According to TM, Ag₂MgSrSi₂ (P-3m1) has a calculated bandgap energy of 0.00 eV. At the PBEsol+SOC level, Li3Cl2At (Imm2) shows a calculated bandgap energy of 2.75 eV. According to optB88-vdW, tin disulfide (Fd-3m) has a calculated bandgap energy of 1.00 eV. Experimentally, SnS2 (berndtite, P-3m1) has a band gap of 2.1 eV. At the HSE06 level, rock salt cadmium sulphide (+3% biaxial strain in (111), no Poisson relaxation) shows a calculated bandgap energy of 1.13 eV. In the lab, unstrained CdS (wurtzite, zincblende) shows a band gap of 2.42 eV (300 K, direct). At the HISS level, CaF2 (Fm-3m) (+2% uniaxial strain along [110]) shows a calculated bandgap energy of 10.52 eV. Experimentally, unstrained CaF2 (Fm-3m) has an optical gap of 11.2 eV (VUV reflectance). According to HSE06, ordered In₀.₂₅Ga₀.₂₅Al₀.₅Sb₀.₅As₀.₅ (Cm) has a calculated bandgap energy of 0.89 eV. According to HSE06, ZnBe₄Se₅ (R3m) has a calculated bandgap energy of 3.06 eV. At the HSE06 level, SnTi₂ (I4/mmm) (+3.6% [001]/[100] shear strain) shows a calculated bandgap energy of 0.00 eV. According to r²SCAN, ordered Mg₀.₅Cd₀.₂₅Zn₀.₂₅S (Amm2) has a calculated bandgap energy of 2.78 eV. According to MS2, ditungsten boride (I4/mcm) (+0.75% isotropic strain within the (110) plane) has a calculated bandgap energy of 0.00 eV. When unstrained W2B (I4/mcm) is measured, the band gap is 0 eV (a metal, no gap). According to HSE06+D3(BJ), ordered Sn₀.₇₅Ge₀.₂₅S₀.₅Se₁.₅ (P3m1) (+2.4% strain along [1-100], no Poisson relaxation) has a calculated bandgap energy of 0.66 eV. At the mTASK level, In₂YNaBr₆ (R3) shows a calculated bandgap energy of 5.21 eV.